| compound | space group | system | method | remark | result | measured |
|---|---|---|---|---|---|---|
| cuprite-type Ag2O | - | biaxially strained by +1.6% in the (110) plane, cell otherwise fixed | DFT (PBEsol) | - | strain energy 4.185 meV per atom; mean biaxial stress (tension positive) 2.587 GPa | - |
| ordered In0.5Ga0.5S | - | two-dimensional (2D) nanosheet | HSE06@PBE | doubtful | CBM depth below vacuum 4.15 eV | - |
| InCu7O4 | C2/m, no. 12 | -1% isotropic strain within the (001) plane | MACE-MPA-0 (machine-learned potential) | - | lowest zone-center optical phonon frequency (negative if imaginary) 36.34 1/cm | - |
| CO2 | P6222, no. 180 | - | DFT (PBEsol) | - | volume per atom 8.1 Å³/atom | CO2 (Pa-3): volume 14.82 Å³/atom (150 K, diffraction) |
| Pt4Pd3NiSi8 | Pm, no. 6 | - | DFT (PBEsol) | - | density of electronic states g(E) within roughly 0.4 eV on either side of the Fermi level 0.260 states/eV per atom | - |
| EuFe4Sb12 | Im-3 | - | PBE+U | - | lattice parameter a 9.209 Å | a = 9.17 Å (polycrystal, powder X-ray diffraction) |
| calcite-type ZnCO3 | - | biaxially strained by +1.5% in the (0001) plane, cell otherwise fixed | DFT (PBEsol) | - | conduction-band effective mass 0.64 m_0 | - |
| GaAs | P63/mmc | - | GFN1-xTB (tight binding) | - | volume per atom 19.8 Å³/atom | GaAs (F-43m): volume 22.59 Å³/atom (diffraction) |